monoclinic NaLi3H8N4 (#5)
functional: hybrid DFT (HSE06)
computed minimum direct band gap: 4.282 eV

tetragonal zirconia, +3.6% [110] uniaxial strain
functional: DFT (LDA)
remark: without LO-TO splitting
ω_max(Γ): 650 1/cm
experiment: unstrained ZrO2 (tetragonal, P42/nmc): highest zone-centre phonon = 648 cm⁻¹ (powder, Raman spectroscopy)

orthorhombic TiTaSi4 (#22)
functional: revPBE
electronic DOS in a window of about ±0.2 eV centered on the Fermi energy: 0.262 states/eV per atom

cubic PbCNi3 (#221)
functional: DFT (LDA)
electronic DOS in a window of about ±0.2 eV centered on the Fermi energy: 0.655 states/eV per atom
isotropic shear modulus μ (Hill approximation): 53.88 GPa
Hill Young's modulus E_H: 149.2 GPa
elastic stiffness c11: 339.9 GPa
elastic stiffness c12: 151.6 GPa
elastic stiffness c44: 36.41 GPa